Calculated properties

Ni-Hf-Sn compound Ni₂HfSn (P6₃/mmc, no. 194); hybrid DFT (HSE06); calculated band gap Eg 0.0 eV; vs measured: Ni2HfSn (Heusler, Fm-3m): band gap = 0 eV (a metal, no gap)
Sr₄Bi₃F₁₇ (strontium bismuth fluoride) (P1, no. 1); hybrid DFT (HSE06); calculated band gap Eg 6.4 eV
brookite TiO2 (Pbca); GW (G₀W₀@r2SCAN); calculated band gap Eg 3.9 eV; vs measured: band gap = 3.3 eV (brookite)
Y-Rh-Zn compound Y₅RhZn₄ (P4/mmm, no. 123); DFT (r2SCAN); calculated band gap Eg 0.0 eV
C₂₁H₁₅FO (C2, no. 5); hybrid DFT (HSE06); calculated band gap Eg 3.1 eV
Yb₂Ni₁₂As₇ (ytterbium nickel arsenide) (P-6, no. 174); DFT (r2SCAN); calculated band gap Eg 0.0 eV; vs measured: band gap = 0 eV (a metal, no gap)
Sc₄CCl₆ (Pbam, no. 55); hybrid DFT (HSE06); calculated band gap Eg 0.0 eV
Na4MgNp3N8 (R-3m); hybrid DFT (HSE06); calculated band gap Eg 2.2 eV